First-principles data

Task: estimate the PBEsol result for Sr3V2O8 [R-3m].
Answer: lattice constant a 5.582 Å, lattice constant c 20.05 Å, density 4.537 g/cm³, mean distance to the nearest neighbour 1.883 Å, shortest distance from V to its first shell of neighbours 1.696 Å and longest distance from V to its first shell of neighbours 1.716 Å
In the lab, Sr3V2O8 (R-3m) shows a = 5.621, c = 20.1 Å (powder X-ray diffraction).

Q: What does PBE give for MgZnO<sub>2</sub> [No. 115] (+2% biaxial strain in the (001) plane, other dimensions held)?
A: The theoretical smallest direct gap is 1.787 eV.
In experiments on MgZnO2 (alloy, P63mc), the band gap is 4.5 eV (film).

Q: What does LAK give for Al<sub>2</sub>ZrO<sub>5</sub> [No. 63] (+2% biaxial strain in the (001) plane)?
A: The mean electron mass is 1.44 m_e.

Q: What does rev-vdW-DF2 give for Sn<sub>4</sub>SSe<sub>2</sub>Te [No. 6]?
A: The mean electron mass is 0.25 m_e.

Q: What does PBEsol give for Ba<sub>3</sub>ZrSn<sub>2</sub>O<sub>9</sub> [No. 164]?
A: The lattice constant a is 5.854 Å, the lattice constant c is 7.172 Å, the density is 6.902 g/cm³ and the mean distance to the nearest neighbour is 2.234 Å.

Q: What does LDA give for high-temperature clinoenstatite (MgSiO3) [C2/c]?
A: The energy of formation is -3.19 eV/atom.
Experiment gives MgSiO3 (α1) a formation enthalpy of -1548.9 kJ/mol, or -3.2107 eV/atom (298 K).

Task: estimate the PET-OMAD-S (machine-learned potential) result for zinc blende GaN [No. 216] (+3% biaxial strain in the (110) plane, other dimensions held).
Answer: energy relative to the unstrained cell 26.20 meV/atom and mean in-plane stress, positive in tension 11.53 GPa

Q: What does LDA give for Ta<sub>2</sub>NbGe<sub>6</sub> [No. 21]?
A: The density of states within about 0.2 eV of the Fermi level is 0.378 states/eV per atom.

Q: What does PBE+D3(BJ) give for AlTaO<sub>4</sub> [No. 187]?
A: The volume is 11.3 Å³/atom.
Experiment gives AlTaO4 (C2/m) a volume of 11.73 Å³/atom (diffraction).

Q: What does HSE06 give for KMnBi [No. 129]?
A: The net moment is 0.00 μB/atom.

Task: estimate the rSCAN result for H [No. 65] (+2.25% shear strain between [010] and [100]).
Answer: theoretical smallest direct gap 9.227 eV
In experiments on H2 (solid, P63/mmc), the optical gap is 10.9 eV (electronic excitation threshold at zero pressure).

Task: estimate the GW (G₀W₀@PBE) result for wurtzite CdS.
Answer: theoretical smallest direct gap 2.040 eV
Experiment gives it a band gap of 2.4 eV (bulk).

Q: What does GFN1-xTB (tight binding) give for Ag5Cl3I2 [Immm] (+3% biaxial strain in the (001) plane) (remark: doubtful)?
A: The hole mass (harmonic mean over directions) is 0.637 m_e.

Q: What does r²SCAN+SOC give for WN [No. 186]?
A: The density of states within about 0.2 eV of the Fermi level is 0.651 states/eV per atom, the mean Fermi velocity is 3.841 10⁵ m/s and the energy relative to the WC type structure is 21.22 meV/atom.

Task: estimate the PBEsol result for CoS2 [Pa-3] (remark: doubtful).
Answer: net moment 0.28 μB/atom
Experimentally, it has a saturation moment per atom of 0.31 μB.

Task: estimate the r²SCAN result for InGaSe2 [P4/mmm] (remark: without LO-TO splitting).
Answer: top optical phonon 155 cm-1

Task: estimate the PBEsol result for GaAlB3N5 [R3m] (+1.5% biaxial strain in the (11-20) plane).
Answer: volume 8.0 Å³/atom

Q: What does vdW-DF-cx give for In<sub>4</sub>PbSi [No. 160]?
A: The theoretical band gap is 0.00 eV.

Task: estimate the GW (G₀W₀@PBE) result for cubic perovskite NaNbO<sub>3</sub>.
Answer: theoretical band gap 2.74 eV
In experiments on it, the optical gap is 3.29 eV (cubic, powder, polymerised gel synthesis, UV-visible absorption).

Q: What does PBE give for TaWCN [No. 123]?
A: The theoretical band gap is 0.00 eV.

Task: estimate the PBE+D3(BJ) result for Zr<sub>2</sub>S<sub>3</sub>Te [No. 156] (+1.5% biaxial strain in the (0001) plane).
Answer: lattice constant a 3.648 Å, lattice constant c 12.37 Å, density 4.733 g/cm³, mean distance to the nearest neighbour 2.637 Å, shortest distance from S to its first shell of neighbours 2.528 Å and longest distance from S to its first shell of neighbours 2.610 Å

Q: What does PBE give for Hg<sub>2</sub>In [No. 139]?
A: The density of states within about 0.2 eV of the Fermi level is 0.348 states/eV per atom and the mean Fermi velocity is 12.94 10⁵ m/s.

Task: estimate the LDA (VWN) result for TiNi5 [F-43m] (on the lattice of ZrNi5).
Answer: density of states within about 0.2 eV of the Fermi level 1.121 states/eV per atom

Task: estimate the rSCAN result for hcp Fe (remark: doubtful).
Answer: density of states within about 0.2 eV of the Fermi level 1.206 states/eV per atom and mean Fermi velocity 3.728 10⁵ m/s